Simulation summary

Within hybrid DFT (HSE06), AgZn2GaS4 (space group I-42m) is found to have a volume per atom of 20.8 Å³ per atom.

Within r²SCAN+rVV10, CaSc2O4 (space group No. 62) is found to have a volume per atom of 11.6 Å³ per atom. Experiment gives CaSc2O4 (Pnma) a volume of 12.20 Å³/atom (diffraction).

Within hybrid DFT (HSE06), BaSrCeZrO6 (space group No. 2) is found to have a theoretical minimum direct band gap of 4.29 eV and a theoretical electronic band gap E_g with SOC included of 4.17 eV.

Within r²SCAN+rVV10, ordered Cd0.5Zn0.5SiAs2 (space group No. 82) is found to have a density of 4.93 g cm⁻³, an energy relative to the most stable decomposition products of 11 meV per atom and a cohesive energy E_c of 3.33 eV/atom.

chalcopyrite CuBS2 (temperature: 600, bands: hse06, doping: 21) was studied in Boltzmann transport at a constant relaxation time (r²SCAN's bands fitted to HSE06's, with spin-orbit coupling), where its CRTA Seebeck coefficient α at a p-type doping level of 10²¹ cm⁻³ and 600 K equals 156 μV/K, its m*_cond (p = 10²¹ cm⁻³, T = 600 K) equals 1.33 m_e, its hole complexity factor at 600 K and p = 10²¹ cm⁻³ equals 3.8, its maximum p-type power factor at 600 K (τ = 10 fs) equals 51.4 μW/(cm K²), its best-axis power factor S²σ at optimal hole doping at 600 K for a relaxation time of 10 fs equals 56.4 μW/(cm K²) and its thermoelectric power factor (PF) anisotropy ratio, best/worst axis, with hole doping optimised for the best axis (T = 600 K) equals 1.4.

rock-salt ScC (space group Fm-3m) was studied in isotropic Eliashberg theory in r²SCAN, where its superconducting critical temperature T_c (isotropic Migdal–Eliashberg, r2SCAN) equals 7.0 K.

Within hybrid DFT (HSE06), CaTiTeO6 (space group P312) is found to have a theoretical minimum direct band gap of 4.59 eV.

Sc3Ge (space group No. 221) was studied in DFT (r2SCAN), where its theoretical energy band gap equals 0.00 eV.

Within DFT (r2SCAN), ZnInAlTe4 (space group No. 82) is found to have a volume per atom of 32.9 Å³ per atom.

Within r²SCAN+rVV10, a (001) slab of Hf2ZrN4 (space group No. 62) is found to have a specific surface energy of 1.76 J m⁻².

LaZrIr (space group No. 129) was studied in DFT (r2SCAN), where its theoretical energy band gap equals 0.00 eV.

Within AMSET without the carriers' screening of phonons (r²SCAN's bands fitted to HSE06's, with spin-orbit coupling), wurtzite-stannite Cu2CdGeS4 is found to have a fraction of hole scattering due to polar phonons in the pure crystal at 600 K of 95 %, an AMSET p-type PF_best/PF_worst at 600 K and the optimal doping for the best axis of 1.8, a doping-optimised p-type AMSET power factor along the most favourable axis at 600 K of 17.8 μW/(cm K²), an AMSET-predicted p-type electrical conductivity at a carrier density of 10¹⁹ cm⁻³ and T = 600 K of 15 S/cm and an AMSET-calculated mobility at 600 K for a hole concentration of 10¹⁹ cm⁻³ of 9 cm2/V·s.

Within DFT (r2SCAN), Ti4GaC2 (space group Cmcm) is found to have an electrical resistivity due to phonon scattering at 300 K in the direction of highest conductivity, calculated with r²SCAN of 19.57 μΩ-cm.

ordered Mg0.75Hg0.25O (space group No. 31) was studied in perturbation theory (r²SCAN), where its electronic contribution to the dielectric constant as entered in AMSET equals 3.8.

Within hybrid DFT (HSE06), Ca2MnAs2 (space group Ibam) is found to have a theoretical minimum direct band gap of 1.92 eV and a theoretical electronic band gap E_g with SOC included of 1.84 eV.

BaCuInF7 (space group No. 15) (temperature: 300) was studied in Boltzmann equation in PET-OMat, on a structure that the potential relaxed and DFT didn't, where its MLIP-predicted mean relative line width of the phonon modes at 300 K from the Peierls-Boltzmann equation equals 5.21 %, its relative weight of the Wigner coherence term in κ_lat at 300 K (BTE with an ML interatomic potential) equals 29.96 %, its four-phonon scattering fraction for heat-carrying phonons at 300 K (BTE, MLIP) equals 20.1 % and its mean free path above which phonons carry half of the heat at 300 K (Boltzmann transport, machine-learned potential) equals 6.5 nm.